Simulation summary

η-Ta2N3
functional: r2SCAN
root mean square Fermi velocity: 3.18 10⁵ m/s
ωp,a: 2.51 eV
plasma frequency along the b axis: 3.37 eV
plasma frequency along the c axis: 1.78 eV

LiScTi2O6 [R-3]
functional: PBE0
calculated minimum direct band gap: 6.12 eV
ρ_calc: 3.48 g/cm^3
energy relative to competing phases: 88 meV/atom

NiBe4Zn [F-43m]
functional: r2SCAN
300 K resistivity of 8-nm-wide square nanowires calculated with the r²SCAN functional: 35.7 μΩ cm

MgSi7C7 [P3m1]
functional: HSE06
calculated energy gap: 2.06 eV

CaHfZrN3 [C2/m]
functional: PBEsol
net spin moment: 0.00 μB/atom

Mg3Ga3N5 [P2/m]
functional: HSE06
formation energy: -0.62 eV per atom

NaAg3Sn4Si6As12 [R3m], temperature: 300
functional: Boltzmann equation in PET-MAD, on a structure that the potential relaxed and DFT didn't
MLIP-BTE fraction of phonon thermal conductivity arising from intermode tunneling at 300 K: 16.37 %
proportion of heat-carrying phonon scattering due to 4-phonon interactions at 300 K (Peierls-Boltzmann equation, machine-learning force field): 9.7 %
thermal-conductivity-weighted median phonon mean free path at 300 K from the BTE with a machine-learning interatomic potential: 26.7 nm
lattice thermal conductivity κa at 300 K (Boltzmann transport, ML potential): 1.16 W m⁻¹ K⁻¹
b-axis lattice thermal conductivity at 300 K (machine-learned interatomic potential, phonon BTE): 1.16 W m⁻¹ K⁻¹
κL along c at 300 K (MLIP-BTE): 0.86 W m⁻¹ K⁻¹

PrFeO4 [P2_1/c]
functional: r²SCANh
ρ_calc: 6.23 g/cm^3
energy relative to competing phases: 145 meV/atom

hexagonal diamond silicon, carriers: holes
functional: PBEsol, with the gap widened to HSE06's
ion-clamped dielectric constant (Eg increased to the HSE06 value): 11.9
static dielectric constant with the band gap corrected to the HSE06 value: 11.9

Zn3TeSe2 [Imm2]
functional: r2SCAN
atomic volume: 24.6 Å³/atom

Rb4SnO4(100) surface [I4_1/acd]
functional: r2SCAN
VBM depth below vacuum: 2.99 eV

CuHg2GaTe4 [I-42m], temperature: 300
functional: Boltzmann equation in r²SCAN+rVV10
remark: without scattering by electrons
orientation-averaged phonon thermal conductivity at 300 K from r²SCAN Boltzmann transport calculations: 1.40 W m⁻¹ K⁻¹
lattice contribution to the thermal conductivity along the least conducting axis at 300 K, calculated by solving the BTE with the r²SCAN functional: 1.01 W m⁻¹ K⁻¹
ratio of maximum to minimum directional lattice thermal conductivity at 300 K from the Boltzmann transport equation with the r2SCAN functional: 1.57

TiBeGe [P6_3/mmc]
functional: r2SCAN
atomic volume: 13.3 Å³/atom

Cs2NiTe2 [Pbam], temperature: 600, doping: 21
functional: r2SCAN
Fermi surface complexity factor at an electron concentration of 10²¹ cm⁻³ and 600 K: 4.1
n-type PF_best/PF_worst at 600 K and the optimal doping for the best axis: 123.6
hole complexity factor at 600 K and p = 10²¹ cm⁻³: 1.2
peak σS² along the most favourable axis relative to σS² along the least favourable axis at equal p-type doping (600 K): 47.3

ScBeSi [I41md]
functional: r2SCAN
atomic volume: 15.1 Å³/atom

Ti3NbN4 [I4/mmm]
functional: r2SCAN
atomic volume: 9.8 Å³/atom

beryllia (BeO) [P4_2/mnm], temperature: 300, grain: 20
functional: r2SCAN
c-axis lattice thermal conductivity at 300 K from the Boltzmann transport equation with r2SCAN: 300.47 W m⁻¹ K⁻¹
observed: BeO (P63mc): thermal conductivity 370 W/(m K) (300 K)

Al5BO5 [R3]
functional: r2SCAN
bulk modulus B0: 91 GPa

Sr3Ca3SnGeS8 [R3m], wavelength: 580, thickness: 500, diameter: 5, bias: 0, gap: HSE06, bands: semilocal
functional: AMSET (on r²SCAN's bands)
electron mobility (μe) in the PD: 45.4 cm²/Vs
hole mobility in the photodiode: 110.3 cm²/Vs

Y3Zn2Al2Si4P [R3m]
functional: r2SCAN
bulk modulus B0: 84 GPa

arsenic tritelluride (As2Te3) [P-3m1]
functional: r²SCAN+rVV10
bulk modulus B0: 35 GPa
observed: As2Te3 (C2/m): bulk modulus 24 GPa (powder, high-pressure X-ray diffraction)

CaLaO2 [I4_1/amd]
functional: r2SCAN
lowest principal plasma energy: 4.42 eV
second-highest principal plasma energy divided by the highest: 1
solar absorptance αs (flat surface): 35 %
light transmittance τv of a layer of thickness 10 nm under daylight illumination: 91 %
plasmonic FOM (−Re ε/Im ε) at 633 nm: 4.15
reflectivity at 633 nm: 82 %

tantalum(V) oxybromide (TaOBr3) [C2/m]
functional: HSE06
calculated energy gap: 3.38 eV

YBeSi [P6_3/mmc]
functional: r2SCAN
net spin moment: 0.00 μB/atom